Cu2CdGeSe2Te2 (Fmm2) by PET-MAD-S 1.6 (machine-learned potential) -> shear modulus (Hill average) 20.37 GPa, Young's modulus (Hill average) 54.29 GPa, Poisson's ratio (Hill average) 0.333, longitudinal speed of sound in a polycrystal 3.735 km/s, transverse speed of sound in a polycrystal 1.870 km/s, elastic Debye temperature 211.2 K
GeSi13 (Cm, No. 8) by DFT (r2SCAN) -> lattice constant a 16.80 Å, lattice constant b 3.858 Å, lattice constant c 9.444 Å, density 2.560 g/cm³, mean distance to the nearest neighbour 2.356 Å, β of the conventional cell 112.0 °
Al2Ti3W (P4/mmm, No. 123) by PBEsol+DMFT -> largest lasting moment of a d shell in the paramagnet 0.269 μB, largest instantaneous moment of a d shell 1.676 μB, mass enhancement of the quasiparticles 1.188
ordered Si0.5Ge0.5 (P-4m2, No. 115) by DFT-PBEsol -> onset of strong absorption (10 per μm) 1.851 eV, reflectance at 589 nm 47.96 %, refractive index at 589 nm 5.232, extinction coefficient at 589 nm 1.175, refractive index at 193 nm 0.733, extinction coefficient at 193 nm 2.602
Pd9AgBi2 (P4/mmm), at 6 GPa by DFT (r2SCAN) -> lattice constant a 4.008 Å, lattice constant c 11.96 Å, density 12.82 g/cm³, mean distance to the nearest neighbour 2.792 Å, shortest distance from Bi to its first shell of neighbours 2.788 Å, longest distance from Bi to its first shell of neighbours 2.915 Å
AgAl5Ti4 (P4/mmm, No. 123), +1.6% uniaxial strain along [001] by DFT-PBEsol -> reflectance at 589 nm 52.26 %, refractive index at 589 nm 3.309, extinction coefficient at 589 nm 3.026, refractive index at 193 nm 1.272, extinction coefficient at 193 nm 2.604
Co2MnTa (P4/mmm, No. 123), spins up-up-down by DFT (LDA) -> volume 11.5 Å³ per atom
Cl6NiTi (P-31m, No. 162) by PBE0 -> computed band gap 3.93 eV
AlPt2Sc2 (Immm, No. 71) by DFT-PBEsol -> energy of formation -1.12 eV per atom
C20H10N2 (P-1, No. 2), at 1.5 GPa by rVV10 -> volume 9.2 Å³ per atom [experimental value: C20H10N2 (P-1) at ambient pressure: volume = 10.24 Å³/atom (100 K, diffraction)]
Fe2PtPdNi4 (P4/mmm) by PBEsol+SOC -> density of states within about 0.2 eV of the Fermi level 0.808 states/eV per atom, largest spin moment on one atom 3.011 μB, largest orbital moment on one atom, in size 0.075 μB
Al4Fe5Ge (P4/mmm, No. 123) by hybrid DFT (HSE06) (remark: doubtful: the cell isn't fully relaxed) -> computed band gap 0.00 eV
Br5ClGeRb2 (I4mm, No. 107), +1.6% biaxial strain in the (001) plane by hybrid DFT (HSE06) -> lattice constant a 7.646 Å, lattice constant c 10.40 Å, density 3.704 g/cm³, mean distance to the nearest neighbour 2.724 Å, shortest distance from Ge to its first shell of neighbours 2.290 Å, longest distance from Ge to its first shell of neighbours 2.490 Å
S2Sb2Se (Immm, No. 71) by DFT (LDA) -> lowest optical phonon at the zone centre (negative if imaginary) -57.08 cm⁻¹
C14H12Cl6Si2 (P-1, No. 2), at 1.5 GPa by HSE06+D3 -> computed smallest direct gap 5.134 eV
NiPd2RuSi4 (Pm, No. 6) by MACE-MPA-0 (machine-learned potential) -> shear modulus (Hill average) 70.89 GPa, Young's modulus (Hill average) 185.5 GPa, Poisson's ratio (Hill average) 0.308, longitudinal speed of sound in a polycrystal 5.934 km/s, transverse speed of sound in a polycrystal 3.123 km/s, elastic Debye temperature 432.9 K